Calculated properties

DFT-PBEsol gives Si3As4 (P31c) a mean atomic volume of 22.7 A^3/atom.

GFN1-xTB (tight binding) predicts that dhcp Pd ((0001) plane strained biaxially by +2%) has a mean atomic volume of 16.0 A^3/atom. Measurements on unstrained Pd (Fm-3m) find a volume of 14.71 Å³/atom (diffraction).

DFT-PBEsol predicts that Ti3Pt2NiGe3 (I-4m2) has a computed band gap of 0.69 eV.

DFT-PBE predicts that GaInAsBi (R3m) has a bulk modulus of 42 GPa.

DFT-PBEsol gives hexagonal InN ((0001) in-plane biaxial strain of +3%, no out-of-plane cell relaxation) an average nearest-neighbor distance ⟨d_NN⟩ of 2.194 Å, a minimum distance from In to its nearest neighbors of 2.194 Å and a longest In bond length in the first coordination shell of 2.200 Å.

PBE+U predicts that Rb3CdNi2F9 (P4/mmm) has a total magnetic moment per atom of 0.00 μB per atom.

DFT-r2SCAN gives CsCl-type CsAu (Pm-3m) a computed smallest direct gap of 1.880 eV.

DFT-PBEsol predicts that Li3TaO4 (Pmn21) (+1% uniaxial strain along [001]) has a computed band gap of 5.25 eV. When unstrained Li3TaO4 (alloy, Fm-3m) is measured, the band gap is 4.65 eV.

DFT-PBEsol predicts that NaSbSe2 (R-3m) has an elastic stiffness c33 of 53.49 GPa, an elastic stiffness c44 of 23.42 GPa, a ν (Hill average) of 0.255, a longitudinal wave velocity of the polycrystalline aggregate of 3.767 km/s, a v_t (polycrystal) of 2.159 km/s and a θ_D^el of 243.1 K.

PET-MAD-S 1.6 (machine-learned potential) predicts that Al4As3Sb (Pmm2) (-2.4% biaxial strain in the (100) plane) has a mean atomic volume of 23.7 A^3/atom.

DFT-PBE predicts that ScInAl2N4 (Pm) (uniaxial strain ε = +2.4% along [010]) has a mean atomic volume of 12.9 A^3/atom.

DFT-PBE predicts that Al3PAs2 (P3m1) ((11-20) plane strained biaxially by +0.5%) (remark: doubtful) has a m_e* of 0.33 m_e.